Experiment gives ZrO2 (P42/nmc) a = 5.11 Å (tetragonal, face-centred fluorite-type cell) and a density of 6.1 g/cm³ (tetragonal, theoretical density). With DFT (PBEsol), we obtain for tetragonal ZrO2 a cell length a of 3.587 angstrom, a c-axis length of 5.176 angstrom, a mass density of 6.145 g/cm^3, a mean nearest-neighbour distance of 2.077 angstrom, a shortest O–X distance (X in the first shell) of 2.077 angstrom and a maximum distance from O to its first-shell neighbors of 2.077 angstrom. Calculations on VNbCN (R3m) with DFT (PBEsol) yield a cell length a of 3.031 angstrom, a c-axis length of 14.76 angstrom, a mass density of 7.210 g/cm^3 and a mean nearest-neighbour distance of 2.098 angstrom. As measured, unstrained NbN (WC type, P-6m2) has a = 2.95 Å (Nb-rich limit of homogeneity range). As measured, unstrained NbN (hexagonal) has a density of 8.4 g/cm³. Calculations on WC-type NbN (+1% (11-20) biaxial strain) with DFT (PBEsol) yield a cell length a of 2.953 angstrom, a c-axis length of 2.885 angstrom, a mass density of 8.214 g/cm^3, a mean nearest-neighbour distance of 2.224 angstrom, a shortest N–X distance (X in the first shell) of 2.224 angstrom and a maximum distance from N to its first-shell neighbors of 2.236 angstrom. Experiment gives unstrained Ni3Sn2S2 (R-3m) a = 5.461, c = 13.188 Å. Experiment gives unstrained Ni3Sn2S2 (rhombohedral, R-3m) a density of 6.97 g/cm³ (calculated from X-ray cell). Calculations on shandite-type Ni3Sn2S2 (R-3m) (ε_[0001] = +2.4%, uniaxial) with DFT (PBEsol) yield a cell length a of 5.382 angstrom, a c-axis length of 13.34 angstrom, a mass density of 7.109 g/cm^3, a mean nearest-neighbour distance of 2.324 angstrom, a shortest Sn–X distance (X in the first shell) of 2.691 angstrom and a maximum distance from Sn to its first-shell neighbors of 2.928 angstrom. Calculations on SrZnAsF (P4/nmm) with DFT (PBEsol) yield a cell length a of 4.074 angstrom, a c-axis length of 9.028 angstrom, a mass density of 5.473 g/cm^3 and a mean nearest-neighbour distance of 2.512 angstrom. Experiment gives unstrained AgInO2 (3-layer polytype, R-3m) a = 3.277, c = 18.887 Å (powder XRD). Calculations on delafossite AgInO2 (R-3m) (+1% (0001) biaxial strain) with DFT (PBEsol) yield a cell length a of 3.307 angstrom, a c-axis length of 18.72 angstrom, a mass density of 7.153 g/cm^3, a mean nearest-neighbour distance of 2.094 angstrom, a shortest In–X distance (X in the first shell) of 2.182 angstrom and a maximum distance from In to its first-shell neighbors of 2.182 angstrom. Measurements on NaCl (cubic, Fm-3m) at ambient pressure find a = 5.64 Å. Measurements on NaCl (rocksalt, Fm-3m) at ambient pressure find a density of 2.2 g/cm³ (298 K). Calculations on NaCl (4 GPa) with DFT (PBEsol) yield a cell length a of 5.382 angstrom, a mass density of 2.490 g/cm^3, a mean nearest-neighbour distance of 2.691 angstrom, a shortest Na–X distance (X in the first shell) of 2.691 angstrom, a maximum distance from Na to its first-shell neighbors of 2.691 angstrom and a dilatation ΔV/V of -10.71 %. Calculations on GaBPSb (P3m1) with DFT (PBEsol) yield a cell length a of 3.737 angstrom, a c-axis length of 6.262 angstrom, a mass density of 5.115 g/cm^3, a mean nearest-neighbour distance of 2.146 angstrom, a shortest B–X distance (X in the first shell) of 1.981 angstrom and a maximum distance from B to its first-shell neighbors of 1.981 angstrom. In the lab, FeSe2 (Pnnm) shows a = 4.804, b = 5.784, c = 3.586 Å (diffraction, on the paper's own axes). In the lab, unstrained FeSe2 (ferroselite, Pnnm) shows a density of 7.2 g/cm³ (directly measured, natural mineral). With DFT (PBEsol), we obtain for ferroselite (FeSe2) (ε_[001] = -1%, uniaxial) a cell length a of 4.744 angstrom, a b of 5.699 angstrom, a c-axis length of 3.513 angstrom, a mass density of 7.474 g/cm^3, a mean nearest-neighbour distance of 2.331 angstrom and a shortest Se–X distance (X in the first shell) of 2.331 angstrom. Experimentally, unstrained LiBO2 (P21/c) has a density of 2.18 g/cm³. Experimentally, unstrained LiBO2 (γ, I-42d) has a = 4.196, c = 6.511 Å (X-ray diffraction). Calculations on tetragonal LiBO2 (+1.5% (001) biaxial strain) with DFT (PBEsol) yield a cell length a of 4.250 angstrom, a c-axis length of 6.428 angstrom, a mass density of 2.845 g/cm^3, a mean nearest-neighbour distance of 1.611 angstrom, a shortest O–X distance (X in the first shell) of 1.489 angstrom and a maximum distance from O to its first-shell neighbors of 1.489 angstrom. Measurements on Li2Se (Fm-3m) at ambient pressure find a density of 2.91 g/cm³. Measurements on Li2Se (antifluorite, Fm-3m) at ambient pressure find a = 6.002 Å. Calculations on antifluorite Li2Se (1.5 GPa) with DFT (PBEsol) yield a cell length a of 5.861 angstrom, a mass density of 3.063 g/cm^3, a mean nearest-neighbour distance of 2.538 angstrom, a shortest Li–X distance (X in the first shell) of 2.538 angstrom, a maximum distance from Li to its first-shell neighbors of 2.538 angstrom and a dilatation ΔV/V of -3.820 %. When unstrained Ti2AlN (P63/mmc) is measured, a = 2.999, c = 13.65 Å and the density is 4.31 g/cm³ (ceramic). Calculations on Ti2AlN (P63/mmc) (-1% biaxial strain in the (0001) plane) with DFT (PBEsol) yield a cell length a of 2.935 angstrom, a c-axis length of 13.61 angstrom, a mass density of 4.471 g/cm^3, a mean nearest-neighbour distance of 2.243 angstrom, a shortest N–X distance (X in the first shell) of 2.054 angstrom and a maximum distance from N to its first-shell neighbors of 2.054 angstrom. Measurements on unstrained BN (cubic (zincblende), F-43m) find a density of 3.5 g/cm³ (X-ray lattice constant). With rev-vdW-DF2, we obtain for BN (Fmm2) (+1% biaxial strain in the (010) plane) a cell length a of 2.539 angstrom, a b of 6.602 angstrom, a c-axis length of 4.391 angstrom, a mass density of 2.239 g/cm^3, a mean nearest-neighbour distance of 1.465 angstrom and a shortest N–X distance (X in the first shell) of 1.465 angstrom. Experiment gives Na (P63/mmc) a = 3.767, c = 6.154 Å (α). With DFT (PBEsol), we obtain for hexagonal close-packed Na (remark: doubtful) a cell length a of 3.681 angstrom, a c-axis length of 6.037 angstrom, a mean nearest-neighbour distance of 3.681 angstrom and a mean bond length at the Na site for 12-fold coordination of 3.686 angstrom. In the lab, LuBO3 (R-3c) shows a = 4.915, c = 16.212 Å (calcite). In the lab, LuBO3 (phase not stated) shows a density of 6.9 g/cm³. Calculations on calcite LuBO3 (R-3c) with DFT (r2SCAN) yield a cell length a of 4.927 angstrom, a c-axis length of 16.18 angstrom, a mass density of 6.847 g/cm^3 and a mean nearest-neighbour distance of 1.552 angstrom. As measured, unstrained BP (F-43m) has a = 4.538 Å. As measured, unstrained BP (diamond-like, F-43m) has a density of 2.966 g/cm³. With DFT (PBEsol), we obtain for cubic BP (ε_[111] = +1.2%, uniaxial) a cell length a of 4.535 angstrom, a mass density of 2.975 g/cm^3, a mean nearest-neighbour distance of 1.960 angstrom, a shortest B–X distance (X in the first shell) of 1.960 angstrom, a maximum distance from B to its first-shell neighbors of 1.975 angstrom and a mean ε_trans of -0.109 %. Experimentally, MoC (P-6m2) has a = 2.898, c = 2.809 Å (γ, x-ray diffraction) and a density of 8.65 g/cm³ (γ, hexagonal). Calculations on γ-MoC with DFT (PBEsol) yield a cell length a of 2.891 angstrom, a c-axis length of 2.806 angstrom, a mass density of 8.825 g/cm^3, a mean nearest-neighbour distance of 2.181 angstrom, a shortest C–X distance (X in the first shell) of 2.181 angstrom and a maximum distance from C to its first-shell neighbors of 2.181 angstrom. Calculations on ordered Ge0.25Si0.75 (P-4m2) (-2.4% (001) biaxial strain) with DFT (r2SCAN) yield a cell length a of 3.791 angstrom, a c-axis length of 5.581 angstrom, a mass density of 3.248 g/cm^3, a mean nearest-neighbour distance of 2.346 angstrom, a shortest Si–X distance (X in the first shell) of 2.338 angstrom and a maximum distance from Si to its first-shell neighbors of 2.370 angstrom. Measurements on NiH (Fm-3m) find a = 3.74 Å (NaCl type). With DFT (PBEsol), we obtain for NiH (Fm-3m) a cell length a of 3.669 angstrom, a mass density of 8.030 g/cm^3, a mean nearest-neighbour distance of 1.834 angstrom and a mean bond length at the Ni site for 6-fold coordination of 1.834 angstrom. As measured, RhAl (Pm-3m) has a = 2.986 Å (CsCl type) and a density of 8.1 g/cm³ (X-ray). Calculations on CsCl-type RhAl with DFT (PBEsol) yield a cell length a of 2.972 angstrom, a mass density of 8.219 g/cm^3, a mean nearest-neighbour distance of 2.574 angstrom, a shortest Al–X distance (X in the first shell) of 2.574 angstrom and a maximum distance from Al to its first-shell neighbors of 2.574 angstrom. Calculations on In2GaPAs2 (I-4m2) with DFT (PBEsol) yield a cell length a of 4.153 angstrom, a c-axis length of 17.66 angstrom, a mass density of 5.236 g/cm^3 and a mean nearest-neighbour distance of 2.513 angstrom. When unstrained ZrB2 (AlB2-type hexagonal (C32), P6/mmm) is measured, a = 3.167, c = 3.531 Å (ceramic, X-ray diffraction). When unstrained ZrB2 (hexagonal, P6/mmm) is measured, the density is 6.09 g/cm³ (from X-rays). Calculations on AlB2-type ZrB2 (P6/mmm) (-2.4% (11-20) biaxial strain) with DFT (PBEsol) yield a cell length a of 3.105 angstrom, a c-axis length of 3.422 angstrom, a mass density of 6.455 g/cm^3, a mean nearest-neighbour distance of 2.006 angstrom, a shortest B–X distance (X in the first shell) of 1.775 angstrom and a maximum distance from B to its first-shell neighbors of 1.823 angstrom. With DFT (PBEsol), we obtain for GaAlN2 (P3m1) (+2% biaxial strain in the (11-20) plane) a cell length a of 3.187 angstrom, a c-axis length of 5.202 angstrom, a mass density of 4.600 g/cm^3, a mean nearest-neighbour distance of 1.927 angstrom, a shortest Ga–X distance (X in the first shell) of 1.948 angstrom and a maximum distance from Ga to its first-shell neighbors of 1.989 angstrom. In the lab, LaS (Fm-3m) shows a = 5.84 Å (rock-salt) and a density of 5.75 g/cm³ (293 K). Calculations on rock-salt LaS (Fm-3m) with DFT (PBEsol) yield a cell length a of 5.806 angstrom, a mass density of 5.803 g/cm^3, a mean nearest-neighbour distance of 2.903 angstrom, a shortest S–X distance (X in the first shell) of 2.903 angstrom and a maximum distance from S to its first-shell neighbors of 2.903 angstrom.